First-principles data

* BaLa2ZnS5 in I4/mcm: r²SCAN directionally averaged lattice thermal conductivity κ<sub>l</sub> at room temperature for a monoisotopic composition (Peierls–Boltzmann equation, r2SCAN) 1.39 W m-1 K-1, 4-phonon to total scattering rate ratio for heat-carrying modes (phonon BTE, r2SCAN, 300 K) 9 %
* RbSbB<sub>2</sub>O<sub>6</sub> in Pmn2<sub>1</sub>: an independent-particle absorption spectrum (r²SCAN, shifted to HSE06's gap) refractive-index anisotropy at 589 nm 0.044, real refractive index (589 nm) 1.66, calculated offset of the absorption edge above E<sub>g</sub> 0.53 eV
* Si<sub>17</sub>N<sub>21</sub> in C2/m: r²SCAN, averaged at 300 K direction-averaged hole mass 3.62 m0
* magnesium gallium selenide (MgGa<sub>2</sub>Se<sub>4</sub>) in P-3m1: HSE calculated E<sub>gap</sub> 1.27 eV [expt.: MgGa2Se4 (defect chalcopyrite-like, tetragonal, I-4): band gap = 2.96 eV (powder, 300 K, UV-Vis-NIR diffuse reflectance)]
* CsTh<sub>2</sub>Te<sub>6</sub> in Immm: r²SCAN hyperbolic window width ΔE 1.14 eV, C*<sub>ab</sub> 5, lightness in CIE L*a*b* colour space 62, a* 5, colour coordinate b* -2, minimum ħω_p over polarizations 0.13 eV
* Sr3GeNb2O10 in Cmcm: r²SCAN heat of formation -2.96 eV/atom
* SrHgPb in P6<sub>3</sub>mc: PET-OMAD (∂P/∂T)_V at room temperature (MLIP) 2.88 MPa/K
* Ba<sub>3</sub>Pd in P-3m1: isotropic Eliashberg theory in PBEsol T<sub>c</sub> (isotropic Migdal–Eliashberg) 0.0 K
* LiCu<sub>2</sub>P<sub>2</sub> in I4/mmm: GGA-PBEsol ω<sub>ln</sub> 18.4 meV, λ × mean-squared phonon energy 141 meV²
* β-lithium metagallate: a calculation of effective masses (r²SCAN on HSE06's structure, without spin-orbit coupling) minimum eigenvalue of the hole effective-mass tensor 0.95 m0, highest hole effective mass in any crystal direction 4.30 m0, separation ΔE between the top valence band and the next lower band at the hole band edge 0.09 eV, closest approach in energy of the next band to the lowest conduction band in the vicinity of the CBM 3.14 eV, smallest separation ΔE<sub>min</sub> to the next band for near-edge hole states 0.01 eV
* KCuThS3 in Cmcm: r²SCAN magnetic moment per atom 0.00 Bohr magnetons per atom
* ScGeTe<sub>3</sub> in R-3: optB86b-vdW atomic volume 30.6 Å³/atom